Benchmark for Mo15Se19 (R-3c)

Volume. Measurements give 22.53 Å³/atom (diffraction). Calculations give 23.36 Å³/atom with DFT-r2SCAN.